Calculated properties

GaAlN2 (P-6m2) was studied in GGA-PBE, where its theoretical bandgap energy equals 1.70 eV.
Y3NbO7 (Cmmm) was studied in LAK, where its theoretical bandgap energy equals 3.25 eV.
Within GGA-PBEsol, Ti3Hf2CrN6 (P-6) (keeping the Ti3CrMo2N6 lattice) (remark: doubtful) is found to have a theoretical bandgap energy of 0.00 eV.
NiCuIn2 (C2/m) was studied in GGA-PBEsol, where its theoretical bandgap energy equals 0.00 eV.
BP (P63/mmc) (uniaxial strain ∥ [1-100]: -1%) was studied in vdW-DF-cx, where its theoretical bandgap energy equals 0.00 eV. Experimentally, unstrained BP (F-43m) has a band gap of 2.1 eV (indirect).
γ-Li3AsO4 was studied in mBJ, where its theoretical bandgap energy equals 6.55 eV.
Ba2HfPbO6 (P4/mmm) (uniaxial strain ∥ [001]: +1.2%) was studied in HSE06, where its theoretical bandgap energy equals 1.44 eV.
Within GGA-PBEsol, SiC2O6 (C222) is found to have a theoretical bandgap energy of 6.52 eV.
A freestanding sheet of GeInSbTe4 (keeping the GeBiSbTe4 lattice) was studied in HSE06, where its theoretical bandgap energy equals 0.79 eV.
ordered Ga0.2Sc0.6Al0.2N (Cm) was studied in MS2, where its theoretical bandgap energy equals 1.15 eV.
Within GW (G₀W₀@PBE), AlN (P63/mmc) is found to have a theoretical bandgap energy of 6.07 eV. When AlN (wurtzite, P63mc) is measured, the band gap is 6.02 eV (298 K).
Within PBE+D3(BJ), ordered W0.75Mo0.25S2 (Pm) is found to have a theoretical bandgap energy of 0.00 eV. Experiment gives W0.75Mo0.25S2 (alloy, P63/mmc) a band gap of 2.27 eV (1 layer, 300 K, scanning tunnelling spectroscopy).
RbGa3 (I-4m2) was studied in HSE06@PBE (remark: doubtful: the step to a band edge, which was taken from another method's bands, may not hold here), where its theoretical bandgap energy equals 0.45 eV.
ordered Hf0.25Zr0.75O2 (C222) was studied in HSE06, where its theoretical bandgap energy equals 5.65 eV.
theta-Al2O3 (C2/m) ((001)-plane biaxial strain: +1.6%) was studied in GW (G₀W₀@PBE), where its theoretical bandgap energy equals 6.98 eV. When unstrained Al2O3 (θ, C2/m) is measured, the band gap is 7.4 eV.
ordered Sn0.5Si0.5O2 (Cmmm) was studied in GW (G₀W₀@PBE), where its theoretical bandgap energy equals 3.70 eV.